DFT results

Crystal; Space group; System; Theory; Result; measured
In2BSbAs2; Imm2; -; DFT (PBEsol); "density 5.839 g/cm³; mean distance to the nearest neighbour 2.307 Å; lattice constant a 4.051 Å; lattice constant b 12.10 Å; lattice constant c 5.941 Å; mean distance from the B site to its 4 nearest neighbours 2.226 Å"; -
AgScO2; R3m; -; DFT (PBE); "density 5.659 g/cm³; mean distance to the nearest neighbour 2.133 Å; lattice constant a 3.191 Å; lattice constant c 18.46 Å; mean distance from the Sc site to its 6 nearest neighbours 2.132 Å"; -
tetragonal scandium yttrium nitride (Sc₃Y₂N₅); I4/mmm; -; DFT (PBE); "density 4.925 g/cm³; mean distance to the nearest neighbour 2.254 Å; lattice constant a 3.328 Å; lattice constant c 23.31 Å; mean distance from the Y site to its 6 nearest neighbours 2.391 Å"; -
monoclinic tantalum niobium titanium silicide (TaNbTiSi₆); P2; -; DFT (PBE); "density 6.227 g/cm³; mean distance to the nearest neighbour 2.575 Å; lattice constant a 4.772 Å; lattice constant b 6.605 Å; lattice constant c 4.784 Å; β of the conventional cell 119.9 °"; -
monoclinic sodium vanadium oxide (NaVO₂); C2/m; -; DFT (PBE); "density 4.211 g/cm³; mean distance to the nearest neighbour 2.111 Å; lattice constant a 5.192 Å; lattice constant b 2.942 Å; lattice constant c 5.746 Å; β of the conventional cell 107.9 °"; a = 5.176, b = 3.008, c = 5.634 Å (powder, 91.5 K, diffraction, on the paper's own axes)
orthorhombic tin hafnium nitride (SnHf₂N₄); Imma; -; DFT (PBE); "density 9.279 g/cm³; mean distance to the nearest neighbour 2.119 Å; lattice constant a 6.395 Å; lattice constant b 6.477 Å; lattice constant c 9.189 Å; mean distance from the Hf site to its first shell of neighbours 2.163 Å"; -
orthorhombic ScB₂N₃; Fmm2; -; r2SCAN+rVV10; "density 3.044 g/cm³; mean distance to the nearest neighbour 1.543 Å; lattice constant a 5.786 Å; lattice constant b 8.461 Å; lattice constant c 4.840 Å; mean distance from the Sc site to its 3 nearest neighbours 2.049 Å"; -
orthorhombic PbHf₃C₂Ge₂; Cmm2; -; DFT (r2SCAN); "density 8.695 g/cm³; mean distance to the nearest neighbour 2.284 Å; lattice constant a 6.790 Å; lattice constant b 8.642 Å; lattice constant c 5.936 Å; mean distance from the Hf site to its 2 nearest neighbours 2.091 Å"; -
spinel ZnCo₂S₄; -; under biaxial strain of +1.2% in the (110) plane; DFT (PBEsol); "density 4.782 g/cm³; mean distance to the nearest neighbour 2.250 Å; shortest distance from S to its first shell of neighbours 2.234 Å; longest distance from S to its first shell of neighbours 2.335 Å; strain normal to the (110) plane -0.940 %"; -
NaLiNb2O6; R3; -; DFT (PBE); "density 4.191 g/cm³; mean distance to the nearest neighbour 1.971 Å; lattice constant a 5.323 Å; lattice constant c 15.10 Å; mean distance from the Na site to its 6 nearest neighbours 2.392 Å"; -
tetragonal SiGe₅; I4̄m2; -; DFT (r2SCAN); "density 4.856 g/cm³; mean distance to the nearest neighbour 2.431 Å; lattice constant a 3.981 Å; lattice constant c 16.89 Å; mean distance from the Si site to its 4 nearest neighbours 2.413 Å"; -
Mo3S4Se2; P3m1; -; rev-vdW-DF2; "density 5.720 g/cm³; mean distance to the nearest neighbour 2.454 Å; lattice constant a 3.210 Å; lattice constant c 18.68 Å; mean distance from the Mo site to its 6 nearest neighbours 2.472 Å"; -
tetragonal barium metatitanate; P4mm; -; DFT (PBE); "density 5.823 g/cm³; mean distance to the nearest neighbour 2.088 Å; lattice constant a 3.986 Å; mean distance from the Ba site to its 4 nearest neighbours 2.802 Å"; density = 6 g/cm³ (perovskite, approximate), a = 4, c = 4.03 Å (tetragonal perovskite (E2_1))
delafossite CuScO2; R-3m; -; DFT (PBE); "density 4.452 g/cm³; mean distance to the nearest neighbour 1.917 Å; lattice constant a 3.249 Å; lattice constant c 17.20 Å; mean distance from the Sc site to its 6 nearest neighbours 2.136 Å"; a = 3.22, c = 17.1 Å (3-layer polytype, powder)
fcc elemental ruthenium; -; -; DFT (PBE); "density 12.18 g/cm³; mean distance to the nearest neighbour 2.691 Å; lattice constant a 3.805 Å; mean distance from the Ru site to its 12 nearest neighbours 2.691 Å"; Ru (P63/mmc): density = 12.45 g/cm³ (wrought metal)
monoclinic lead cadmium telluride (PbCdTe₂); Cm; -; DFT (PBEsol); "density 6.341 g/cm³; mean distance to the nearest neighbour 2.877 Å; lattice constant a 14.01 Å; lattice constant b 4.648 Å; lattice constant c 18.87 Å; β of the conventional cell 101.5 °"; -
tetragonal GeSnO₂; P4mm; -; rVV10; "density 5.517 g/cm³; mean distance to the nearest neighbour 2.161 Å; lattice constant a 3.773 Å; lattice constant c 4.722 Å; mean distance from the Ge site to its 4 nearest neighbours 2.133 Å"; -
WCo4Ni3; P-4m2; -; DFT (PBEsol); "density 11.34 g/cm³; mean distance to the nearest neighbour 2.463 Å; lattice constant a 3.543 Å; lattice constant c 6.946 Å; mean distance from the W site to its 12 nearest neighbours 2.511 Å"; -
monoclinic magnesium tin oxide (MgSn₃O₄); Pm; -; DFT (PBEsol); "density 4.865 g/cm³; mean distance to the nearest neighbour 2.042 Å; lattice constant a 5.617 Å; lattice constant b 3.318 Å; lattice constant c 8.455 Å; β of the conventional cell 105.8 °"; -
hexagonal intermetallic AlMoCo₆; P6̄m2; -; DFT (PBE); "density 8.638 g/cm³; mean distance to the nearest neighbour 2.495 Å; lattice constant a 5.080 Å; lattice constant c 4.100 Å; mean distance from the Al site to its 12 nearest neighbours 2.533 Å"; -
MgCdS2; P3m1; -; DFT (PBE); "density 3.395 g/cm³; mean distance to the nearest neighbour 2.494 Å; lattice constant a 4.123 Å; lattice constant c 6.674 Å; mean distance from the S site to its 4 nearest neighbours 2.518 Å"; -
ScNbZr2F6; Amm2; at 6 GPa; rVV10; "density 5.355 g/cm³; mean distance to the nearest neighbour 2.214 Å; change in volume -14.71 %"; -
tetragonal lithium scandium oxide; I4₁/amd; -; DFT (PBEsol); "density 3.468 g/cm³; mean distance to the nearest neighbour 2.096 Å; lattice constant a 4.176 Å; lattice constant c 9.214 Å; mean distance from the Sc site to its 6 nearest neighbours 2.103 Å"; a = 4.182, c = 9.318 Å (powder)
rhombohedral lithium tantalum vanadium sulfide (Li₂TaVS₆); R3; -; DFT (PBEsol); "density 4.132 g/cm³; mean distance to the nearest neighbour 2.301 Å; lattice constant a 6.154 Å; lattice constant c 16.11 Å; mean distance from the S site to its first shell of neighbours 2.395 Å"; -